{"formula": "BiNi2O4", "sg": "Fd-3m", "xc": "DFT-r2SCAN", "average interband ε_2 from 800 to 2500 nm": 7.7, "average 700–1350 nm optical absorption per particle volume for a small spherical nanoparticle in water [μm² per μm³]": 10.0, "average 400–700 nm optical absorption per particle volume for a small spherical nanoparticle in water [μm² per μm³]": 12.5}
{"formula": "tetragonal Mn₆RhPt", "sg": "P4/mmm", "xc": "DFT-r2SCAN", "maximum local magnetic moment [μ_B]": 3.92, "magnetisation μ_0M [T]": 0.73, "absolute value of the spin polarization at E_F [%]": 43, "energy change from FM to the most stable non-FM ordering [meV per magnetic atom]": -249, "observed": "Mn6RhPt (alloy, Pm-3m): ordered moment 3.5 μB (for Mn, 77 K, neutron powder diffraction)"}
{"formula": "AuSi", "sg": "Cmcm", "case": "(041) surface", "xc": "DFT-r2SCAN", "E_vac − E_F [eV]": 4.84}
{"formula": "RuP", "sg": "P21/c", "xc": "DFT-r2SCAN", "magnetic moment per atom [μ_B/atom]": 0.00}